DFT results

rSCAN predicts that a (0001)-oriented surface of hcp Cu (14.9 Å film) has a calculated VBM–CBM gap of 0.00 eV. Experimentally, bulk Cu (Fm-3m) has a band gap of 0 eV (a metal, no gap).

HSE06 hybrid DFT gives YAlO3 (R-3c) a calculated VBM–CBM gap of 6.82 eV.

PW91 gives Au3Cd (Pm-3m) a calculated VBM–CBM gap of 0.00 eV.

DFT (PBEsol) gives a (110)-oriented surface of PbCdNa₂ (F4̄3m) (8.0 Å film) a calculated VBM–CBM gap of 0.00 eV.

LAK predicts that a (112̄0)-oriented surface of CuPt-type In₀.₅Al₀.₅P (8.0 Å film) has a calculated VBM–CBM gap of 1.99 eV. Experimentally, In0.5Al0.5P (zincblende random alloy, F-43m) has a smallest direct gap of 2.6 eV (film, low-temperature optical absorption).

PBE0@PBE gives a (112̄0)-oriented surface of ordered Cd₀.₅Zn₀.₅Te (R3m) (9.0 Å film) a calculated VBM–CBM gap of 2.93 eV.

HSE06@PBE predicts that ordered Hf₀.₇₅Zr₀.₂₅S₀.₂₅Se₁.₇₅ (Cm) has a calculated VBM–CBM gap of 0.99 eV.

MS2 gives A15 GaNb₃ a calculated VBM–CBM gap of 0.00 eV. Experiment gives it a band gap of 0 eV (a metal, no gap).

DFT (PBE) predicts that FeTeSe (Pmn2₁) has a calculated VBM–CBM gap of 0.22 eV.

SCAN gives a (101̄0)-oriented surface of WZ AlAs (13.9 Å film) a calculated VBM–CBM gap of 1.76 eV. As measured, bulk AlAs (F-43m) has a band gap of 2.15 eV (300 K).

HSE06@PBE gives the (10-10) surface of layered hexagonal AlN (P63/mmc) (8.6 Å film) a calculated VBM–CBM gap of 2.88 eV. Measurements on bulk AlN (wurtzite, P63mc) find a band gap of 6.0 eV (300 K).

HSE06 hybrid DFT gives a sheet of Bi2Te3 (R-3m) (3 layers) a calculated VBM–CBM gap of 0.76 eV. Experiment gives Bi2Te3 (rhombohedral tetradymite, R-3m) a band gap of 0.14 eV (film, 10 layers, 300 K, ARPES).

HSE06 hybrid DFT predicts that the (010) surface of TiRuO4 (Cmmm) (13.2 Å film) has a calculated VBM–CBM gap of 0.00 eV.

DFT (PBE) predicts that FeNiHfTiO6 (R3) has a calculated VBM–CBM gap of 0.00 eV.

HSE06@PBE predicts that a (101̄1)-oriented surface of rh-In₂O₃ (6.9 Å film) has a calculated VBM–CBM gap of 2.86 eV. Measurements on bulk In2O3 (corundum (α), R-3c) find an optical gap of 3.7 eV.

GW (G₀W₀@PBE) predicts that rhombohedral AlLaO₃ has a calculated VBM–CBM gap of 5.94 eV. When it is measured, the band gap is 5.6 eV (perovskite).

PBE0@PBE gives ordered Mg₀.₂₅Zn₀.₇₅Te (I4̄2m) a calculated VBM–CBM gap of 3.04 eV. As measured, Mg0.25Zn0.75Te (alloy, F-43m) has a band gap of 2.4 eV (UV-vis-NIR transmittance).

DFT (PBE) predicts that a (010)-oriented surface of MoWNb (Fmm2) (11.4 Å film) has a calculated VBM–CBM gap of 0.00 eV.

rev-vdW-DF2 gives an atomically thin sheet of Ge₂Bi₂Se₅ (P3̄m1) (2 layers) a calculated VBM–CBM gap of 0.42 eV.

DFT-LDA predicts that a (010)-oriented surface of ordered Sc₀.₅Al₀.₅N (Pmmn) (6.5 Å film) has a calculated VBM–CBM gap of 1.13 eV.

HSEsol predicts that a (112̄0)-oriented surface of AlIn₂As₃ (P3m1) (8.5 Å film) has a calculated VBM–CBM gap of 1.69 eV.

HSE06@PBE predicts that the (001) surface of rutile SnO2 (P42/mnm) (9.7 Å film) has a calculated VBM–CBM gap of 2.02 eV. Measurements on bulk SnO2 (rutile, P42/mnm) find a band gap of 3.8 eV (powder, UV-vis-NIR diffuse reflectance).

revPBE predicts that Ni₃Cr (I4/mmm) (remark: not the ground state) has a calculated VBM–CBM gap of 0.00 eV.

r2SCAN meta-GGA gives a (101̄0)-oriented surface of Sc₂CO (R3̄m) (3.7 Å film) a calculated VBM–CBM gap of 0.00 eV.